Calculated properties

1. rhombohedral CdBi2S4 in R-3m, no. 166: PBEsol+D3(BJ) computed Eg^dir 0.952 eV
2. rhombohedral Sr2ScIn3O8 in R-3m, no. 166, lattice fixed to that of Sr2In3GaO8: GW (G₀W₀@PBEsol) computed Eg^dir 3.676 eV
3. orthorhombic LaBr3 (lanthanum bromide) in Cmcm, no. 63: HSE06+D3(BJ) computed Eg^dir 4.069 eV; vs measured: LaBr3 (P63/m): band gap = 5.9 eV
4. monoclinic C10H8N2S2 in P2_1/c, no. 14, at 6 GPa: HSE06+D3 computed Eg^dir 3.288 eV, harmonic average of the effective mass of holes over crystal directions 1.090 mₑ
5. triclinic C14H8Hg2I4S6 in P-1, no. 2: TASK computed Eg^dir 2.430 eV
6. monoclinic TlAsP2O6 in P2_1, no. 4: MN15 computed Eg^dir 6.454 eV
7. R-Nb2O5 in C2/m, +1% biaxial strain in the (010) plane: DFT-HSE06 computed Eg^dir 4.474 eV, harmonic average of the effective mass of holes over crystal directions 1.916 mₑ, strain energy 1.987 meV atom⁻¹, average in-plane stress (tensile positive) 2.577 GPa; vs measured: unstrained Nb2O5 (orthorhombic, Pbam): band gap = 3.5 eV
8. monoclinic Pb2Zr3O8 in C2/m, no. 12, lattice fixed to that of Ca2Zr3O8: DFT-HSE06 computed Eg^dir 4.092 eV
9. monoclinic ordered Li3Sr2Ta0.5Nb0.5N4 in C2, no. 5: DFT-r2SCAN computed Eg^dir 3.260 eV
10. chalcopyrite silver aluminum sulfide: evGW0@r²SCAN computed Eg^dir 3.425 eV; vs measured: band gap = 3.13 eV (chalcopyrite)
11. monoclinic Ba2LaBiO6 in C2/m, no. 12: r²SCANh computed Eg^dir 3.461 eV; vs measured: band gap = 1.6 eV (optical absorption)
12. scheelite-type YVO4 in I41/a, at 3 GPa: vdW-DF computed Eg^dir 2.939 eV; vs measured: YVO4 (zircon, I41/amd) at ambient pressure: band gap = 3.8 eV (single crystal, optical absorption and reflectance)